DFT results

1. zinc blende GaN: GGA-PBEsol CBM effective mass 0.16 m0; vs experiment: electron mass = 0.15 m_e (zincblende)
2. KLaTe$_2$ (R$\bar{3}$m): HSE06@PBE theoretical bandgap 2.33 eV
3. Ca$_4$HfN$_4$ (P$\bar{1}$), -1% equibiaxial strain in (100): PBE0@PBE theoretical bandgap 2.95 eV
4. AsBi$_3$ (Cm): GGA-PBE mass density 8.857 g/cc, mean distance to the closest neighbouring atom 2.906 Å, a 8.253 Å, lattice parameter b 4.401 Å, unit-cell edge length c 7.630 Å, β angle of the conventional unit cell 108.3 degrees
5. InS (C2/m), +2% equibiaxial strain in (010): HSE theoretical lowest direct bandgap 1.839 eV; vs experiment: unstrained InS (orthorhombic, Pnnm): smallest direct gap = 2.58 eV (single crystal, 10 K, optical absorption)
6. HfN$_3$Zr$_2$ (C2/m): SevenNet-0 (machine-learned potential) average volume per atom 12.1 Å3/atom
7. CoPdSi2 (P21), +1.6% biaxial strain in the (001) plane, other dimensions held: PET-OMat-S (machine-learned potential) E$_{strain}$ 7.312 meV atom⁻¹, half-trace of the in-plane stress tensor (compression negative) 5.521 GPa
8. B$_3$GaN$_3$P (Pmm2), at p = 4 GPa: DFT-LDA theoretical lowest direct bandgap 1.537 eV
9. ordered HgS$_{0.25}$Se$_{0.75}$ (P3m1), -2.4% equibiaxial strain in (0001): HSE theoretical bandgap 0.00 eV
10. O$_5$TiW (I4mm), same cell size and shape as SnWO$_5$: LDA+U (remark: doubtful) CBM effective mass 0.40 m0
11. layered hexagonal AlN, at p = 10 GPa: PW91 Hill shear modulus 133.7 GPa, Young's modulus (Voigt–Reuss–Hill average) 340.2 GPa, relative enthalpy (H − H$_{wurtzite}$) 76.89 meV atom⁻¹; vs experiment: AlN (P63mc) at ambient pressure: shear modulus = 130 GPa (polycrystal, ultrasonic), Young's modulus = 350 GPa (typical value)
12. MoSi2-type Au2Al (I4/mmm), at 16 GPa: r²SCAN electronic DOS in a window of about ±0.2 eV centered on the Fermi energy 0.211 states/eV per atom, Fermi-surface average of v$_F$ 12.37 10⁵ m/s
13. ZrO2 (P42/nmc), +3.6% biaxial strain in the (001) plane, other dimensions held: GGA-PBE mean distance to the closest neighbouring atom 2.110 Å, minimum first-shell coordination distance d$_{min}$ of Zr 2.110 Å, first-shell Zr bond distance (max.) 2.110 Å
14. MgSnZn2O4 (Cm): rev-vdW-DF2 a 4.933 Å, lattice parameter b 4.272 Å, unit-cell edge length c 9.772 Å, mass density 5.596 g/cc, mean distance to the closest neighbouring atom 2.027 Å, β angle of the conventional unit cell 103.2 degrees
15. cubic perovskite CsI$_3$Pb: MACE-MPA-0 (machine-learned potential) heat of formation -1.16 eV/atom; vs experiment: CsI3Pb (Pnma): formation enthalpy = -538.9 kJ/mol, or -1.117 eV/atom (solution calorimetry in DMSO)
16. cubic double perovskite Ba$_2$NbO$_6$Y, -1% equibiaxial strain in (111): PET-OMAD-S (machine-learned potential) E$_{strain}$ 2.233 meV atom⁻¹, half-trace of the in-plane stress tensor (compression negative) -2.403 GPa